First-principles data

## Ir7Rh3 in C2/m, (110) surface, 11.0 Å film
HSE results
E_vac − EF: 5.38 eV

## TaNi4Ga in C2/m, (100) surface, 4.2 Å film
r²SCAN results
E_vac − EF: 4.65 eV

## ScAu8Ga2 in #2, (010) surface plane, 9.8 Å thick
GGA-PBEsol results
E_vac − EF: 4.98 eV

## SrMg2In6 in #71, (100) surface plane, 8.9 Å thick
WC results
E_vac − EF: 3.40 eV

## ScHfCo2 in #123, (110) surface plane, 8.8 Å thick
GGA-PBEsol results
E_vac − EF: 4.07 eV

## Ta2WMo2 in #42, (010) surface plane, 9.1 Å thick
MS0 results
E_vac − EF: 4.67 eV

## CsK2Au2 in Cmc21, (100) surface, 5.1 Å film
r²SCAN results
E_vac − EF: 1.74 eV

## Sc3SiSe2 in C2/c, (010) surface, 5.7 Å film
r²SCAN results
E_vac − EF: 3.86 eV

## MgSc2Ni in #123, (110) surface plane, 9.0 Å thick
MGGAC results
E_vac − EF: 3.42 eV

## Hf2TaS3Se3, isolated sheet
GGA-PBEsol results
remark: doubtful
E_vac − EF: 5.03 eV

## Ca2Pd2Ge in #15, (010) surface plane, 11.2 Å thick
GGA-PBEsol results
E_vac − EF: 3.39 eV

## Pd6CuAl2 in Fmmm, (001) surface, 18.2 Å film
HSE03 results
E_vac − EF: 4.78 eV

## Ti4AlSiC2 in #187, (11-20) surface plane, 4.5 Å thick
GGA-PBEsol results
E_vac − EF: 3.58 eV

## TaPt5 in #65, (010) surface plane, 5.9 Å thick
GGA-PBEsol results
E_vac − EF: 5.04 eV

## Mg2NiSi in P63/mmc, (10-10) surface, 10.6 Å film
r2SCAN+rVV10 results
E_vac − EF: 3.53 eV

## Bi2SbTe in #166, (11-20) surface plane, 13.8 Å thick
r²SCAN results
E_vac − EF: 4.09 eV

## TiPt2Al4 in R-3m, (11-20) surface, 10.7 Å film
GGA-PBEsol results
E_vac − EF: 4.57 eV

## HfRuGa in #189, (10-10) surface plane, 12.1 Å thick
GGA-PBEsol results
E_vac − EF: 4.34 eV

## ScRhAs in #189, (10-10) surface plane, 11.4 Å thick
r²SCAN results
E_vac − EF: 3.54 eV

## CuPd6AuSn4 in #164, (10-10) surface plane, 11.7 Å thick
HSEsol results
E_vac − EF: 4.72 eV

## Ba2IrPdIn4 in #38, (110) surface plane, 9.8 Å thick
GGA-PBEsol results
E_vac − EF: 3.30 eV

## LaCu2P2 in #129, (100) surface plane, 8.4 Å thick
GGA-PBEsol results
E_vac − EF: 3.93 eV

## ordered PdGe0.5Si0.5 in #99, (110) surface plane, 19.3 Å thick
HSE results
E_vac − EF: 4.69 eV

## VZrCN in #166, (11-20) surface plane, 7.7 Å thick
vdW-DF3-opt1 results
E_vac − EF: 3.43 eV

## AuAg3 in C2/m, (010) surface, 7.2 Å film
GGA-PBEsol results
E_vac − EF: 4.50 eV

## Hf3Rh2CuGaAl2 in #38, (010) surface plane, 12.4 Å thick
HISS results
E_vac − EF: 4.12 eV

## Ti5C4O in #71, (010) surface plane, 8.5 Å thick
GGA-PBEsol results
E_vac − EF: 3.63 eV

## Ca2Cu3, (10-10)-oriented film, approx. thickness 11 Å, Sr instead of the outermost Ca
WC results
E_vac − EF: 2.16 eV

## Y3RuIn3Ge2 in P-62m, (10-10) surface, 6.3 Å film
DFT-LDA results
E_vac − EF: 3.65 eV

## Ti4MoN4 in I4/m, (100) surface, 9.9 Å film
HISS results
E_vac − EF: 2.77 eV

## ordered Zr0.5Ti0.5Mn2, (10-10)-oriented film, approx. thickness 12 Å, Fe instead of the outermost Mn
r²SCAN results
remark: doubtful
E_vac − EF: 3.90 eV

## 1T-PdSe2 in #164, isolated sheet, 4L
BEEF-vdW results
E_vac − EF: 5.44 eV
measured: PdSe2 (puckered pentagonal layered, Pbca): work function 4.88 eV (film, 20 layers, Kelvin probe force microscopy)